DFT results

formula; symmetry; system; method; remark; result; experiment
Mo3SSe5; Cm; -; r2SCAN+D3(BJ); -; "a 13.03 angstrom; lattice parameter b 3.283 angstrom; c-axis lattice parameter 9.961 angstrom; density ρ 6.581 g/cm3; average nearest-neighbor distance 2.482 angstrom; β angle of the conventional unit cell 122.1 °"; -
indium scandium nitride (InSc4N5); I4/m, #87; -; PBEsol; -; electron band mass 0.55 m_e; -
TaAg; Cmme; -; r2SCAN; -; B0 147 GPa; -
titanium tantalum germanide (TiTa2Ge6); C222, #21; uniaxial strain ∥ [001]: +0.8%; r2SCAN; -; "longest Ge–neighbour distance in the first coordination sphere 2.903 angstrom; mean transverse strain ε_trans -0.157 %"; -
magnesium cadmium mercury selenide (MgCdHg2Se4); P3m1, #156; (0001) plane strained biaxially by -3%, remaining dimensions unchanged; r2SCAN; doubtful: the gap is so narrow that the bands may be crossed or inverted; theoretical band-gap energy 0.14 eV; -
titanium tin platinum telluride (TiSnPtTe6); Cm, #8; -3.6% equibiaxial strain in (010); r2SCAN+rVV10; -; "a 14.55 angstrom; lattice parameter b 4.070 angstrom; c-axis lattice parameter 8.764 angstrom; density ρ 7.513 g/cm3; average nearest-neighbor distance 2.735 angstrom; min. Sn–1NN distance 2.852 angstrom"; -
C3H5N9; P-1, #2; +2% equibiaxial strain in (001); r2SCAN; -; theoretical band-gap energy 3.60 eV; -
intermetallic Ta6PtAl2; P-62m, #189; -; MACE-MPA-0 (machine-learned potential); without LO-TO splitting; highest-frequency Γ mode without LO–TO splitting 301 cm-1; -
intermetallic Fe7Pd; Pmmm, #47; -; PBEsol; -; ΔHf 0.07 eV/atom; -
orthorhombic Ti3Sn; -; (001) plane strained biaxially by -4.5%, remaining dimensions unchanged; OFR2; -; theoretical band-gap energy 0.00 eV; -
Zn2SeO; P-4m2; -; r2SCAN+D3(BJ); -; ΔHf -1.12 eV/atom; -
W2MoS4Te2; Cm, #8; -; PET-MAD-S 1.6+D3(BJ) (machine-learned potential); -; "G_VRH 28.53 GPa; Young's modulus E in the Hill approximation 69.19 GPa; VRH Poisson's ratio 0.213"; -
Sc2ZrTiCo4; P4/mmm; -; BEEF-vdW; -; magnetic moment 0.27 Bohr magnetons per atom; -
strontium silver telluride (SrAg2Te2); I4/mmm, #139; -; PBEsol; -; mean atomic volume 26.5 Å³/atom; -
hafnium titanium oxide (Hf3TiO8); R-3m, #166; under an applied pressure of 12 GPa; PBEsol; -; mean atomic volume 9.8 Å³/atom; -
intermetallic Ta2CrMn; Fm-3m, #225; -; SCAN; -; theoretical band-gap energy 0.00 eV; -
B3 ZnO; -; shear strain of +3.38% between the [110] and [001] directions; DD-RSH-CAM; doubtful: differences from other cells or methods may come from unequal k-meshes, smearings or other settings; "theoretical Eg^dir 3.153 eV; median energy of optical excitations 10.24 eV"; unstrained ZnO (zinc blende, F-43m): band gap = 3.27 eV
CoNi3Se4; P-43m; -0.5% biaxial strain in the (110) plane; LDA; -; magnetic moment 0.14 Bohr magnetons per atom; -
intermetallic Ag12NiIn3; P4/mmm, #123; uniaxial ε_[001] = +2.4%, ε⊥ = 0; SOGGA11; -; near-Fermi-level density of states (DOS, window half-width ≈ 0.4 eV) 0.390 states/eV per atom; -
C4H12Br4FeP; F-43m, #216; under an applied pressure of 2 GPa; rVV10; -; "hole effective mass mh* harmonically averaged over directions 0.854 m_e; largest on-site spin moment 3.640 μB"; -
La2LuNiAl3Ge2; Amm2; +2% uniaxial strain along [010]; MACE-MPA-0 (machine-learned potential); -; mean atomic volume 21.1 Å³/atom; -
CrB-type MnB; -; +2% equibiaxial strain in (001); PET-OMat-S (machine-learned potential); -; mean atomic volume 8.5 Å³/atom; unstrained MnB (Pnma): volume = 8.59 Å³/atom (300 K, diffraction)
In7GaAs4Bi4; Pm; -; r2SCAN; -; ⟨dNN⟩ (Bi site, 4-fold coordination) 2.859 angstrom; -
sodium lithium chromium oxide (NaLi2CrO4); I-42m, #121; under an applied pressure of 10 GPa; r2SCAN; -; magnetic moment 0.12 Bohr magnetons per atom; -
lead indium tin oxide (PbIn2SnO6); R-3, #148; -; r2SCAN+rVV10; -; electron band mass 0.30 m_e; -
h-BN; -; uniaxial strain ∥ [1-100]: -3.6%; rSCAN; -; hole effective mass mh* harmonically averaged over directions 1.652 m_e; -
intermetallic HfRu2Cu; P4/mmm, #123; -; mBEEF; -; "near-Fermi-level density of states (DOS, window half-width ≈ 0.2 eV) 0.937 states/eV per atom; average electron speed at the Fermi level 4.002 10⁵ m/s"; -
cobalt platinum nickel silicide (CoPtNi2Si4); I4mm, #107; -2.4% equibiaxial strain in (001); r2SCAN; -; mean atomic volume 11.7 Å³/atom; -
NaO2Br; C2/c, #15; -; MACE-MPA-0 (machine-learned potential); -; lowest optical-branch frequency at the BZ center (negative for an imaginary mode) 59.99 cm-1; -
gold cadmium antimonide (Au6CdSb); Pmm2, #25; -; r2SCAN; without LO-TO splitting; highest-frequency Γ mode without LO–TO splitting 142 cm-1; -
HfSi6C7; Imm2, #44; -; HSE06; -; mean atomic volume 11.0 Å³/atom; -
intermetallic Ti3Co13; P-6m2, #187; under an applied pressure of 4 GPa; r2SCAN; doubtful; "near-Fermi-level density of states (DOS, window half-width ≈ 0.4 eV) 0.739 states/eV per atom; spin polarization around the Fermi energy -71.01 %; largest on-site spin moment 1.914 μB"; -